Computed values

Cd2Zn2SeSTe2 (P3m1, #156) / PET-OMat-S (machine-learned potential) / enthalpy of formation: -0.56 eV/atom
PbSiP2 (P3m1, #156) / PBE+D3(BJ) / enthalpy of formation: 0.07 eV/atom
WPF (P-6m2) / PBE+D3(BJ) / enthalpy of formation: -0.37 eV/atom
Ta4Si3Ge (Cmmm, #65) / PET-OMAD-S (machine-learned potential) / enthalpy of formation: -0.25 eV/atom
Hf4S5TeSe2 (Cm, #8) / PBE (remark: doubtful: it includes the strain energy of another functional's geometry) / enthalpy of formation: -1.40 eV/atom
VFe3N (P4/mmm, #123) / MACE-MPA-0 (machine-learned potential) / enthalpy of formation: -0.19 eV/atom
Hf2ZrGeO8 (Cmmm, #65) / PBEsol / enthalpy of formation: -3.08 eV/atom
ZrCd (P4/nmm) / PBEsol / enthalpy of formation: -0.14 eV/atom
MgHgTe2 (Fd-3m, #227) / PBEsol / enthalpy of formation: -0.37 eV/atom
Ta5HfC6 (P-3m1, #164) / r2SCAN (remark: doubtful: it includes the strain energy of another functional's geometry) / enthalpy of formation: -0.81 eV/atom
Fe2Co3Ni3 (P-4m2, #115) / PBEsol / enthalpy of formation: -0.04 eV/atom
SrCaHfIrO6 (I-4, #82) / MACE-MPA-0 (machine-learned potential) / enthalpy of formation: -2.65 eV/atom
Si4C3Ge (P-43m, #215) / r2SCAN / enthalpy of formation: 0.16 eV/atom
Ca2SrPBi (P4/mmm, #123) / PBE / enthalpy of formation: -0.92 eV/atom
Pb2SSe (P4/nmm, #129) / LDA / enthalpy of formation: -0.56 eV/atom
MgZn3Se4 (Cm, #8) / vdW-DF2 / enthalpy of formation: -0.96 eV/atom
KCuO (I4/mmm, #139) / SevenNet-l3i5 (machine-learned potential) / enthalpy of formation: -1.01 eV/atom
Ba2Ca3As2O2 (I4/mmm, #139) / PBE (remark: doubtful: it includes the strain energy of another functional's geometry) / enthalpy of formation: -1.79 eV/atom
lautite (CuAsS) (Pnma, #62) / r2SCAN+rVV10 (remark: doubtful: it includes the strain energy of another functional's geometry) / enthalpy of formation: -0.27 eV/atom [measured: formation enthalpy = -64.11 kJ/mol (298 K, EMF with Cu+ solid electrolyte)]
Cd2Hg2SeTe3 (Pmm2) / SevenNet-0 (machine-learned potential) / enthalpy of formation: -0.35 eV/atom
RuNi (P4/mmm, #123) / r2SCAN / enthalpy of formation: 0.18 eV/atom
ZnSnO2 (P4mm, #99) / PBEsol+D3 (remark: doubtful: it includes the strain energy of another functional's geometry) / enthalpy of formation: -1.17 eV/atom
Ru2Al3 (I4/mmm, #139) / RPBE (remark: doubtful: it includes the strain energy of another functional's geometry) / enthalpy of formation: -0.70 eV/atom
BaIn4Si3 (P4/mmm) / revPBE / enthalpy of formation: -0.01 eV/atom